When MoWV$_{2}$S$_{8}$ (space group P$\bar{6}$m2, no. 187) is calculated with HSE06, the largest on-site spin moment is 1.140 μ_B.
We ran r2SCAN on Ni$_{2}$Te$_{3}$O$_{8}$ (space group C2/c, no. 15) and found that its largest on-site spin moment is 1.680 μ_B.
We ran r2SCAN on CaNiC2O6 (space group R-3) and found that its largest on-site spin moment is 1.720 μ_B.
When Ni$_{8}$Co$_{12}$B$_{6}$Sb$_{3}$ (space group Fm$\bar{3}$m, no. 225) is calculated with PBE, the largest on-site spin moment is 1.140 μ_B.
We ran PBE on Cr$_{2}$MgO$_{4}$ (space group Cmc2$_{1}$, no. 36) ([001] axis strained by +1%, remaining dimensions unchanged) and found that its largest on-site spin moment is 2.306 μ_B, its strain energy E$_{s}$ is 0.912 meV atom⁻¹ and its axial stress under uniaxial loading (tensile positive) is 3.216 GPa. As measured, unstrained Cr2MgO4 (I41/amd) has an ordered moment of 1.94 μB (for Cr, neutron diffraction).
When FeY$_{2}$NaO$_{6}$ (space group R$\bar{3}$, no. 148) is calculated with PBE0, the largest on-site spin moment is 2.684 μ_B.
We ran RPBE on SnHfNi$_{2}$O$_{6}$ (space group R3, no. 146) and found that its largest on-site spin moment is 1.599 μ_B.
When Ba3MgVO6 (space group C2/c) is calculated with PBE+U, the largest on-site spin moment is 0.990 μ_B.
When Ni$_{2}$Bi$_{2}$SrO$_{7}$ (space group C2, no. 5) is calculated with PBE+U, the largest on-site spin moment is 2.040 μ_B.
We ran r2SCAN on Mn$_{2}$SrNaF$_{7}$ (space group Imma, no. 74) and found that its largest on-site spin moment is 4.620 μ_B.
When CoIO$_{4}$ (space group Pnma, no. 62) is calculated with r2SCAN, the largest on-site spin moment is 2.790 μ_B.
We ran PBEsol on ZrCuSiAs-type MnLaAsO (under 4 GPa pressure) and found that its largest on-site spin moment is 2.990 μ_B. In experiments on MnLaAsO (ZrCuSiAs type, P4/nmm) at ambient pressure, the ordered moment is 3.34 μB (for Mn, neutron scattering).
We ran r2SCAN on Co2Te2O9 (space group Fdd2) and found that its largest on-site spin moment is 0.780 μ_B.
We ran PBEsol on Fe$_{3}$Li$_{3}$TeO$_{8}$ (space group R$\bar{3}$m, no. 166) ([0001] axis strained by +1.6%, remaining dimensions unchanged) and found that its largest on-site spin moment is 3.744 μ_B, its strain energy E$_{s}$ is 0.824 meV atom⁻¹ and its axial stress under uniaxial loading (tensile positive) is 2.076 GPa.
When a sheet of CrGeTe3 (+2.4% biaxial strain in its plane) is calculated with LDA, the largest on-site spin moment is 3.271 μ_B.
We ran r2SCAN+rVV10 on MnSrF$_{4}$ (space group I4/mcm, no. 140) and found that its largest on-site spin moment is 4.175 μ_B.
When SnMn$_{3}$ (space group P6$_{3}$/mmc, no. 194) (+1% isotropic strain within the (0001) plane) is calculated with PBEsol, the largest on-site spin moment is 1.667 μ_B, the strain energy E$_{s}$ is 2.713 meV atom⁻¹ and the ⟨σ$_{∥}$⟩ (tension positive) is 3.325 GPa. Experimentally, unstrained SnMn3 (P63/mmc) has an ordered moment of 3 μB (for Mn, by neutron diffraction).
We ran PBEsol+U on ilmenite-type NiMnO$_{3}$ and found that its largest on-site spin moment is 2.919 μ_B. Experiment gives it an ordered moment of 2.2 μB (for Mn, neutron diffraction).
When TiV3O8 (space group Pmmm) is calculated with HSE06, the largest on-site spin moment is 0.817 μ_B.
We ran r2SCAN on CaMn3Pt4O12 (space group Immm) and found that its largest on-site spin moment is 4.280 μ_B.
When HMnO2 (space group Pmn21) is calculated with r2SCAN+rVV10 (remark: not the ground state), the largest on-site spin moment is 3.312 μ_B.
When BaSr3V2O9 (space group P63/mmc) is calculated with PBE+U, the largest on-site spin moment is 0.000 μ_B.
When MnGeS$_{2}$ (space group C2/m, no. 12) (-1% isotropic strain within the (001) plane) is calculated with LDA+U, the largest on-site spin moment is 4.372 μ_B.
When α-FeBiO$_{3}$ (+2% [0001] uniaxial strain) is calculated with rSCAN (remark: not the ground state), the largest on-site spin moment is 4.119 μ_B, the strain energy E$_{s}$ is 1.781 meV atom⁻¹ and the axial stress under uniaxial loading (tensile positive) is 2.468 GPa. Experiment gives unstrained FeBiO3 (perovskite, R3c) an ordered moment of 3.7 μB (for Fe, neutron diffraction).